Simulation summary

Ir2AlSi in Fm-3m by rev-vdW-DF2 -> volume 13.6 Å³ per atom
Au3ZnAl2 in P4/mmm by hybrid DFT (HSE06) -> volume 16.0 Å³ per atom
Pb2ZnSn3Se6 in C2/m by DFT-PBEsol -> volume 26.1 Å³ per atom
Au2Cu in I4/mmm by DFT (r2SCAN) -> volume 15.6 Å³ per atom
Ba2RhPd in R3m, +2.25% uniaxial strain along [1-100] by DFT (r2SCAN) -> volume 38.3 Å³ per atom
Ge2Sn4SiC in Amm2 by PET-MAD-S 1.6 (machine-learned potential) -> volume 25.0 Å³ per atom
Hf2N2S in P-3m1 by DFT-PBEsol -> volume 13.9 Å³ per atom
La2Mn2O3Te2 in I4/mmm, -2.4% biaxial strain in the (100) plane by DFT-PBEsol -> volume 18.4 Å³ per atom
OsRuFe2P8 in C2/m, -1% uniaxial strain along [001] by DFT (r2SCAN) -> volume 13.6 Å³ per atom
Tl3CO3F in P63/m by DFT (LDA) -> volume 16.7 Å³ per atom; vs measured: Tl3CO3F (P21/m): volume 18.27 Å³/atom (diffraction)
NbCo2Cu in P4/mmm by hybrid DFT (HSE06) (remark: doubtful: a missing or small moment may come from starting with too little spin, or none) -> volume 12.0 Å³ per atom
Zn2Sn2Sb3P in C2 by DFT-PBEsol -> volume 28.6 Å³ per atom
MgC2 in P42/mnm by rVV10 -> volume 12.9 Å³ per atom
La2AsTe in R-3m, +1% biaxial strain in the (11-20) plane by hybrid DFT (HSE06) -> volume 31.9 Å³ per atom
Ti8Si5C in I-4 by hybrid DFT (HSE06) -> volume 14.5 Å³ per atom
Ti3C2V in P63/mmc by SevenNet-0 (machine-learned potential) -> volume 12.7 Å³ per atom
Ga4AlPAs4 in R3m by MACE-MPA-0 (machine-learned potential) -> volume 23.0 Å³ per atom
CsSiO6I in P312 by DFT (r2SCAN) -> volume 15.9 Å³ per atom
ordered Ge0.8Sn0.2 in C2/m by DFT (LDA) -> volume 23.9 Å³ per atom
Ti3Ge4Si2 in C222 by AM05 -> volume 14.8 Å³ per atom
1T-HfSe2 in P-3m1, -3.6% biaxial strain in the (0001) plane by DFT (LDA) -> volume 21.9 Å³ per atom
In2As2STe5 in R3m by r2SCAN+rVV10 -> volume 28.2 Å³ per atom
MgHf2Pd3 in P4/mmm by DFT (r2SCAN) -> volume 17.6 Å³ per atom
FeNi4Ge3 in P4/mmm by PET-OMat-S (machine-learned potential) -> volume 12.6 Å³ per atom
Pb3Sn2S2Se3 in R3m by rMS-RPBEl -> volume 27.8 Å³ per atom
hawleyite (CdS) by AM05 -> volume 25.1 Å³ per atom; vs measured: volume 24.81 Å³/atom (diffraction)
ZrPd6Sb in P4/mmm by r2SCAN+SOC -> volume 16.1 Å³ per atom
MgZnSi2Sb3P in P1 by PET-MAD-S 1.6+D3(BJ) (machine-learned potential) -> volume 25.9 Å³ per atom
Cs2CdZrO4 in I-4 by DFT (LDA) -> volume 20.5 Å³ per atom
Ti6O in P-31m by DFT-PBEsol -> volume 14.8 Å³ per atom; vs measured: volume 15.43 Å³/atom (diffraction)
NaGeP in P63mc by revTPSS -> volume 21.7 Å³ per atom
PtSnTe3S in P3m1, -1% uniaxial strain along [11-20] by SCAN+rVV10 -> volume 25.5 Å³ per atom